Mn2ZnAl6Sb6Te3 (space group P31m) / r2SCAN+rVV10 / largest atomic magnetic moment: 4.31 μ_B / saturation magnetic polarisation J_s: 0.00 T / energy of the lowest non-ferromagnetic order relative to the ferromagnetic state: -50.4 meV per magnetic atom
PtVO4 (space group Pmc21) / r2SCAN+U (remark: the magnetic order is undecided) / largest atomic magnetic moment: 0.84 μ_B / saturation magnetic polarisation J_s: 0.00 T / energy of the lowest non-ferromagnetic order relative to the ferromagnetic state: -1 meV per magnetic atom
Nb4VO5 (space group P4mm) / r2SCAN+U (remark: the magnetic order is undecided) / largest atomic magnetic moment: 1.79 μ_B / saturation magnetic polarisation J_s: 0.00 T / absolute spin polarisation at the Fermi level: 0.00 % / energy of the lowest non-ferromagnetic order relative to the ferromagnetic state: -207 meV per magnetic atom
Cs7Rb2AuO (space group Cmcm) / r2SCAN (remark: the magnetic order is undecided) / largest atomic magnetic moment: 0.02 μ_B / saturation magnetic polarisation J_s: 0.00 T / absolute spin polarisation at the Fermi level: 0.00 %
FeBe4Al (space group F-43m) / r2SCAN / largest atomic magnetic moment: 1.82 μ_B / absolute spin polarisation at the Fermi level: 0.00 %
Mn4CuGa2 (space group I4/mmm) / r2SCAN / largest atomic magnetic moment: 3.78 μ_B / saturation magnetic polarisation J_s: 0.00 T / absolute spin polarisation at the Fermi level: 0.00 % / energy of the lowest non-ferromagnetic order relative to the ferromagnetic state: -23 meV per magnetic atom
Cu2MnS2 (space group C2) / r2SCAN / largest atomic magnetic moment: 4.11 μ_B / saturation magnetic polarisation J_s: 0.00 T / energy of the lowest non-ferromagnetic order relative to the ferromagnetic state: -147 meV per magnetic atom
Ba3CrO5 (space group P4/ncc) / r2SCAN+U / largest atomic magnetic moment: 1.49 μ_B / saturation magnetic polarisation J_s: 0.00 T / energy of the lowest non-ferromagnetic order relative to the ferromagnetic state: -1 meV per magnetic atom
weberite-type Ba2U2O7 / r2SCAN+U (remark: the magnetic order is undecided) / largest atomic magnetic moment: 0.90 μ_B / saturation magnetic polarisation J_s: 0.00 T / energy of the lowest non-ferromagnetic order relative to the ferromagnetic state: -3 meV per magnetic atom
InMoO3 (space group R3c) / r2SCAN+U (remark: the magnetic order is undecided) / largest atomic magnetic moment: 1.82 μ_B / saturation magnetic polarisation J_s: 0.56 T / energy of the lowest non-ferromagnetic order relative to the ferromagnetic state: 0.0 meV per magnetic atom
CuScInS4 (space group Imma) / r2SCAN+rVV10 (remark: the magnetic order is undecided) / largest atomic magnetic moment: 0.08 μ_B / saturation magnetic polarisation J_s: 0.02 T / absolute spin polarisation at the Fermi level: 6 % / energy of the lowest non-ferromagnetic order relative to the ferromagnetic state: 0.0 meV per magnetic atom
TlSnF6 (space group R-3) / r2SCAN / largest atomic magnetic moment: 0.22 μ_B / saturation magnetic polarisation J_s: 0.00 T / absolute spin polarisation at the Fermi level: 0.00 % / energy of the lowest non-ferromagnetic order relative to the ferromagnetic state: -26 meV per magnetic atom
CuZnTiO4 (space group Imma) / r2SCAN+U / largest atomic magnetic moment: 0.70 μ_B / saturation magnetic polarisation J_s: 0.00 T / energy of the lowest non-ferromagnetic order relative to the ferromagnetic state: -1 meV per magnetic atom
Co4PtGa5 (space group P4/mmm) / r2SCAN / largest atomic magnetic moment: 0.94 μ_B / saturation magnetic polarisation J_s: 0.00 T / absolute spin polarisation at the Fermi level: 0.00 %
Sm2Mn2O7 (space group Fd-3m) / r2SCAN+U (remark: 4f moments left out) / largest atomic magnetic moment: 2.75 μ_B / saturation magnetic polarisation J_s: 0.55 T / energy of the lowest non-ferromagnetic order relative to the ferromagnetic state: 6 meV per magnetic atom
MnRhSn (space group P63/mmc) / r2SCAN (remark: the magnetic order is undecided) / largest atomic magnetic moment: 4.04 μ_B / saturation magnetic polarisation J_s: 0.96 T / absolute spin polarisation at the Fermi level: 3 % / energy of the lowest non-ferromagnetic order relative to the ferromagnetic state: 1 meV per magnetic atom
Ti3O4 (space group P21/c) / r2SCAN+U / largest atomic magnetic moment: 1.21 μ_B / saturation magnetic polarisation J_s: 0.00 T / energy of the lowest non-ferromagnetic order relative to the ferromagnetic state: -107 meV per magnetic atom
Cd2FeNbO6 (space group R3) / r2SCAN+U / largest atomic magnetic moment: 3.98 μ_B / saturation magnetic polarisation J_s: 0.00 T / energy of the lowest non-ferromagnetic order relative to the ferromagnetic state: -16 meV per magnetic atom
CoTi3I2 (space group P63mc) / r2SCAN / largest atomic magnetic moment: 1.14 μ_B / saturation magnetic polarisation J_s: 0.08 T / absolute spin polarisation at the Fermi level: 34 % / energy of the lowest non-ferromagnetic order relative to the ferromagnetic state: -113 meV per magnetic atom
CuGeO3 (space group Pmma) / HSE06 (remark: the magnetic order is undecided) / largest atomic magnetic moment: 0.76 μ_B / saturation magnetic polarisation J_s: 0.00 T
Cs2Rb8Cr11Te16 (space group Cm) / r2SCAN / largest atomic magnetic moment: 3.65 μ_B / saturation magnetic polarisation J_s: 0.03 T / energy of the lowest non-ferromagnetic order relative to the ferromagnetic state: -46 meV per magnetic atom
MnFeCoSi (space group P42/mmc) / r2SCAN / largest atomic magnetic moment: 2.85 μ_B / saturation magnetic polarisation J_s: 1.08 T / absolute spin polarisation at the Fermi level: 99 % / energy of the lowest non-ferromagnetic order relative to the ferromagnetic state: 65 meV per magnetic atom [measured: MnFeCoSi (F-43m): ordered moment 2.22 μB (polycrystal, for Mn, 295 K, XMCD sum rules); MnFeCoSi (quaternary Heusler, Y-type (LiMgPdSn), F-43m): saturation moment per atom 0.925 μB]
FeW2O6 (space group P-1) / r2SCAN+U / largest atomic magnetic moment: 3.37 μ_B / saturation magnetic polarisation J_s: 0.22 T / energy of the lowest non-ferromagnetic order relative to the ferromagnetic state: -21 meV per magnetic atom
VOF (space group Pnma) / r2SCAN+U / largest atomic magnetic moment: 1.52 μ_B / saturation magnetic polarisation J_s: 0.65 T / energy of the lowest non-ferromagnetic order relative to the ferromagnetic state: 3 meV per magnetic atom
Ba12Ni11O33 (space group R32) / r2SCAN+U (remark: the magnetic order is undecided) / largest atomic magnetic moment: 1.69 μ_B / saturation magnetic polarisation J_s: 0.03 T / energy of the lowest non-ferromagnetic order relative to the ferromagnetic state: 0.0 meV per magnetic atom
Na6Cu3MnTi2O12 (space group C2/m) / r2SCAN+U / largest atomic magnetic moment: 2.68 μ_B / saturation magnetic polarisation J_s: 0.00 T / energy of the lowest non-ferromagnetic order relative to the ferromagnetic state: -23.8 meV per magnetic atom
Co7Ni8Ga (space group I4/mmm) / r2SCAN / largest atomic magnetic moment: 2.08 μ_B / saturation magnetic polarisation J_s: 1.22 T / absolute spin polarisation at the Fermi level: 58 % / energy of the lowest non-ferromagnetic order relative to the ferromagnetic state: 79 meV per magnetic atom
Lu4HfMo3O14 (space group R-3) / r2SCAN+U (remark: the magnetic order is undecided) / largest atomic magnetic moment: 1.12 μ_B / saturation magnetic polarisation J_s: 0.26 T / energy of the lowest non-ferromagnetic order relative to the ferromagnetic state: 0.0 meV per magnetic atom
KUS3 (space group I4/mcm) / r2SCAN / largest atomic magnetic moment: 1.22 μ_B / saturation magnetic polarisation J_s: 0.00 T / energy of the lowest non-ferromagnetic order relative to the ferromagnetic state: -23 meV per magnetic atom
LuCoH3 (space group Cmcm) / r2SCAN / largest atomic magnetic moment: 0.98 μ_B / saturation magnetic polarisation J_s: 0.00 T / energy of the lowest non-ferromagnetic order relative to the ferromagnetic state: -108 meV per magnetic atom
TaV3O6 (space group R3) / r2SCAN+U+rVV10 / largest atomic magnetic moment: 2.05 μ_B / saturation magnetic polarisation J_s: 0.22 T / energy of the lowest non-ferromagnetic order relative to the ferromagnetic state: -113 meV per magnetic atom
Ti2VO6 (space group P42/mnm) / r2SCAN+U / largest atomic magnetic moment: 0.81 μ_B / saturation magnetic polarisation J_s: 0.00 T / energy of the lowest non-ferromagnetic order relative to the ferromagnetic state: -2 meV per magnetic atom